Simulation summary

When CSe2 [Pnma] is calculated with r²SCAN+rVV10, the hole effective mass (harmonic mean over directions) is 1.614 m₀. When Y₄CoCuPd [P2/m, #10] is calculated with DFT-r2SCAN, the mass density is 6.131 g/cm^3, the average nearest-neighbor distance ⟨dNN⟩ is 2.918 angstrom, the length of lattice vector a is 8.361 angstrom, the lattice parameter b is 4.794 angstrom, the lattice parameter c is 8.411 angstrom and the conventional-cell β is 110.1 °. When Sr2BiTaO6 [C2/m] is calculated with DFT-PBEsol (remark: without LO-TO splitting), the highest optical phonon frequency at Γ is 755 cm^-1. When CoB [I41/amd] is calculated with HISS, the calculated band gap is 0.00 eV. Experiment gives CoB (Pnma) a band gap of 0 eV (a metal, no gap). We ran r²SCAN+D3(BJ) on C₇H₅NS₅ [P1̄, #2] (remark: doubtful: the cells may differ in a second way, such as a distortion that only some of them made, so their differences needn't come from the stated change) and found that its hole effective mass (harmonic mean over directions) is 1.720 m₀. We ran PET-OMat-S (machine-learned potential) on Lu₆In₂N [Fm3̄m, #225] and found that its compression modulus is 68 GPa. We ran PBEsol+DMFT on Mn₂SiSe₄ [I4̄2m, #121] and found that its largest screened d-shell local moment in the paramagnetic phase is 4.736 μ_B and its largest instantaneous d-shell moment m_inst is 4.764 μ_B. When Sc₂Bi₂TeSe [P4mm, #99] is calculated with r²SCAN+rVV10, the cell volume per atom is 25.9 Å3/atom. We ran DFT (LDA) on MgGeSe₃ [Pnma, #62] and found that its electronic density of states near the Fermi level (within about 0.4 eV) is 0.384 states/eV per atom. When cesium hexafluorobromate [R3̄m, #166] ([0001] axis strained uniaxially by -3%) is calculated with DFT-PBEsol, the strain-induced change in total energy is 0.830 meV atom⁻¹ and the uniaxial stress σ (positive in tension) is -0.461 GPa. We ran DFT-r2SCAN on TaCoPd₆ [P6̄m2, #187] (with the lattice vectors of TaNbPd₆) (remark: doubtful: the run may have ended in a false, metastable or unconverged electronic or spin state) and found that its electronic density of states near the Fermi level (within about 0.2 eV) is 0.562 states/eV per atom and its spin polarisation near the Fermi level is -38.66 %. When Nb₃VMoC₅ [Cm, #8] is calculated with PET-OMat-S (machine-learned potential), the cell volume per atom is 10.8 Å3/atom. When CaCuO₂ [P2₁/m, #11] (under 6 GPa) is calculated with DFT-r2SCAN, the cell volume per atom is 11.7 Å3/atom. We ran HSE06+D3 on carbon dioxide [R3̄m, #166] and found that its mass density is 1.578 g/cm^3 and its average nearest-neighbor distance ⟨dNN⟩ is 1.163 angstrom. When CO2 (solid, Pa-3) is measured, the density is 1530 kg/m³ (194 K). When GaAl₂Bi₃ [P3m1, #156] is calculated with DFT-PBEsol, the elastic stiffness c44 is 16.57 GPa, the νH is 0.285, the speed of sound (longitudinal, polycrystalline) is 3.335 km/s, the transverse sound velocity vt of the polycrystalline aggregate is 1.828 km/s and the θD^el is 191.4 K. When YSc₃Pd₈Cu₄ [Immm, #71] ([001] axis strained uniaxially by +1.5%) is calculated with DFT-PBEsol, the cell volume per atom is 15.3 Å3/atom. We ran DFT-r2SCAN on Cs2TlScCl6 [P4/mmm] and found that its electronic density of states near the Fermi level (within about 0.2 eV) is 0.170 states/eV per atom. We ran WC on chalcopyrite CdSnAs2 [I-42d] and found that its calculated band gap is 0.00 eV. Measurements on it find a band gap of 0.26 eV (chalcopyrite, 298 K). When WPt₆Sn [P4/mmm, #123] is calculated with SCAN+rVV10, the cell volume per atom is 15.3 Å3/atom. We ran RPA@r²SCAN on HfSTe [P2₁/m, #11] and found that its energy relative to the R3̄m phase is -10.66 meV atom⁻¹. When Pb₂ZnHgTe₄ [P2/m, #10] (under 1.5 GPa) is calculated with DFT-r2SCAN, the first-shell Hg bond distance (max.) is 3.045 angstrom and the relative volume change is -2.923 %. We ran DFT-r2SCAN on InGeO₃ [P3̄1m, #162] and found that its elastic stiffness c13 is 70.53 GPa, its elastic stiffness c33 is 151.9 GPa, its elastic stiffness c44 is 34.76 GPa, its νH is 0.315, its speed of sound (longitudinal, polycrystalline) is 5.810 km/s and its transverse sound velocity vt of the polycrystalline aggregate is 3.019 km/s. We ran DFT-r2SCAN on TaRuFeTl [F4̄3m, #216] and found that its compression modulus is 223 GPa. When Sn₄Ta₄TeSe₃ [I4mm, #107] (biaxially strained by -1% in the (001) plane) is calculated with AM05, the electronic density of states near the Fermi level (within about 0.4 eV) is 0.470 states/eV per atom. We ran DFT-HSE06 on La₂C₂P₄ClF [Pm, #6] and found that its calculated band gap is 0.45 eV. When Ag₃CuSe₂ [R32, #155] (-1.5% (112̄0) biaxial strain, out-of-plane dimension fixed) is calculated with HSE03, the calculated smallest direct gap is 0.634 eV, the strain-induced change in total energy is 4.436 meV atom⁻¹ and the half-trace of the in-plane stress tensor (compression negative) is -2.276 GPa. We ran MACE-MPA-0 (machine-learned potential) on Hf₂SnGeO₈ [Cmmm, #65] and found that its cell volume per atom is 11.9 Å3/atom. We ran DFT-PBEsol on SnPb12Si [R3m] and found that its enthalpy of formation is 0.33 eV per atom. When thiocyanogen [P2₁2₁2₁, #19] is calculated with MN12-SX, the calculated band gap is 3.81 eV. We ran r²SCAN+D3(BJ) on C₁₀H₄F₂O₂S [Pnma, #62] (under 6 GPa) and found that its cell volume per atom is 9.0 Å3/atom. In the lab, C10H4F2O2S (Pnma) at ambient pressure shows a volume of 11.22 Å³/atom (120 K, diffraction). When Sn₃Te₄ [R3̄m, #166] is calculated with HSE12s, the electronic density of states near the Fermi level (within about 0.2 eV) is 0.186 states/eV per atom. When ordered HgS₀.₂₅Se₀.₇₅ [C2/m, #12] is calculated with DFT (LDA), the electronic density of states near the Fermi level (within about 0.2 eV) is 0.489 states/eV per atom.